Computed values

Task: estimate the r2SCAN meta-GGA result for Sc4AsS2 (space group #63).
Answer: calculated band gap 0.00 eV

Task: estimate the r2SCAN meta-GGA result for ReNi2 (space group #71).
Answer: root-mean-square Fermi velocity 4.92 10⁵ m/s, plasma frequency along a 6.56 eV, plasma frequency along b 3.16 eV and plasma frequency along c 2.69 eV

Task: estimate the r2SCAN meta-GGA result for La2(CN2)3 (space group #12).
Answer: lattice thermal conductivity in its best direction at 300 K by the Boltzmann equation in r2SCAN 7.50 W/(m K)

Q: What does r2SCAN meta-GGA give for a (116) slab of YPd7As2 (space group #139)?
A: The surface energy is 1.14 J/m².

Q: What does the bands' velocities (r²SCAN, with PBEsol's spin-orbit correction) give for CaAuIn (space group #62)?
A: The plasma energy in r2SCAN, with any correction for spin-orbit coupling is 3.51 eV.

Q: What does r²SCAN, for one domain at 0 K give for Zn3BeO4 (space group #121)?
A: The size of the longitudinal piezoelectric coefficient d along c is 0.0 pC/N.

Q: What does r²SCAN+U give for Sc4GeTe4 (space group #12)?
A: The volume is 27.0 Å³ per atom.

Task: estimate the DD-r²SCANH with spin-orbit coupling result for Mg2HgZnS4 (space group #121).
Answer: excess of the least direct gap over the band gap by DD-r2SCANH 0.00 eV

Task: estimate the r2SCAN meta-GGA result for Zn4OTe3 (space group #215).
Answer: density 5.85 g/cm³, energy above competing phases 216 meV/atom and cohesive energy 2.56 eV/atom

Task: estimate the phonons alone in r²SCAN, at 300 K result for HoMgIn (space group #189).
Answer: mean free path of electrons at 300 K in r2SCAN 23.9 nm

Q: What does r2SCAN meta-GGA give for ThCr2Si2 (space group #139)?
A: The largest atomic moment is 3.01 μB, the magnetisation is 0.00 T, the size of the spin polarisation at Fermi level is 0.00 % and the lead of parallel spins over the best other order is -333 meV per magnetic atom.
When it is measured, the ordered moment is 1.2 μB (for Cr, give or take 0.15, at 1.5 K, by neutron diffraction, on a powder).

Task: estimate the PBE0 result for AuSbF6 (space group #148).
Answer: formation energy -1.90 eV per atom

Task: estimate the r²SCAN0 result for Ag7Hf6F31 (space group R-3).
Answer: net magnetic moment 0.00 μB per atom

Task: estimate the r2SCAN meta-GGA result for rock salt TiC.
Answer: plasma energy in r2SCAN 3.82 eV, resistivity at 300 K of a square wire 8 nm wide in r2SCAN 31.8 μΩ cm, phonon-limited resistivity at 77 K by Ziman's formula in r2SCAN 0.40 μΩ cm, Drude lifetime of the electrons at 300 K in r2SCAN 28.7 fs, rise of the phonon-limited resistivity with temperature at 300 K in r2SCAN 0.557 % per K and ratio of the highest to the lowest resistivity by direction 1.00

Q: What does r2SCAN meta-GGA give for Mg2ZnTe3 (space group #9)?
A: The calculated Kane energy of the transition across the least direct gap is 12.68 eV.

Task: estimate the r²SCAN with independent particles and HSE06's gap result for Y3Sc2Ga3O12 (space group #230).
Answer: Abbe number 47.0

Q: What does the Boltzmann equation for a metal (r²SCAN, scaled by Ziman's formula, with PBEsol's spin-orbit correction) give for Ca2ScPt7P3 (space group #119)?
A: The phonon-limited resistivity at 77 K by Ziman's formula in r2SCAN, with any correction for spin-orbit coupling is 10.45 μΩ cm.

Task: estimate the r2SCAN meta-GGA result for a (001) slab of Ca2BeN2 (space group #14).
Answer: surface energy 0.82 J/m²

Task: estimate the r2SCAN meta-GGA result for TiPd5Si (space group #123).
Answer: bulk modulus 190 GPa

Q: What does HSE06 hybrid DFT give for Ti(NO3)4 (space group #14)?
A: The calculated band gap is 4.69 eV.

Task: estimate the r2SCAN meta-GGA result for Ce3Al (space group Pm-3m).
Answer: shear modulus 33 GPa and Young's modulus 77 GPa

Task: estimate the r²SCAN+rVV10 result for Tb5S7 (space group C2/m).
Answer: bulk modulus 87 GPa

Task: estimate the r2SCAN meta-GGA result for LiPd8Sb2 (space group Immm).
Answer: bulk modulus 136 GPa

Task: estimate the r2SCAN meta-GGA result for ZrMoMn (space group Imma).
Answer: volume 16.9 Å³ per atom

Task: estimate the DD-r²SCANH with spin-orbit coupling result for Mg2ZnBN3 (space group P63/mmc).
Answer: calculated band gap 2.81 eV

Task: estimate the r²SCAN+rVV10 result for Hg2CdTe2S (space group Imm2) (temperature: 300).
Answer: share of the heat-carrying phonons' scattering that is by four-phonon collisions at 300 K by the Boltzmann equation in r2SCAN 42.9 % and free path beyond which half of the heat is carried at 300 K by the Boltzmann equation in r2SCAN 5.9 nm

Task: estimate the r²SCAN+rVV10 result for Ba2Ta2O7 (space group Cmcm).
Answer: bulk modulus 108 GPa

Task: estimate the GGA-PBEsol result for Ca2MgPd2 (space group Immm) (wavelength: 633, thickness: 10).
Answer: yellowness b* 2, chroma C* 9, share of sunlight that a flat surface absorbs 37 %, transmittance of daylight through a film 10 nm thick 45 %, width of the hyperbolic range of photon energy 0.00 eV and contrast of the reflectance between polarisations at 633 nm 17 points

Q: What does r²SCAN+rVV10 give for CuPtTe4 (space group #10)?
A: The density is 8.77 g/cm³, the energy above competing phases is 20 meV/atom, the cohesive energy is 3.59 eV/atom and the states at Fermi level is 0.49 per eV per atom.

Q: What does Boltzmann equation in r²SCAN give for La2C2Te (space group C2/c)?
A: The share of the lattice thermal conductivity that is tunnelling between modes at 300 K by the Boltzmann equation in r2SCAN is 3.74 % and the mean width of the phonons, as a share of their frequency, at 300 K by the Boltzmann equation in r2SCAN is 2.39 %.

Q: What does r²SCAN+rVV10 give for AgSbSe2 (space group #166)?
A: The bulk modulus is 69 GPa.

Q: What does G0W0@r²SCAN, with spin-orbit coupling where it matters, averaged at 300 K, over all directions give for AgMg2GaS4 (space group #31) (start: r²SCAN, carriers: holes)?
A: The mean hole mass by G0W0 is 2.769 mₑ.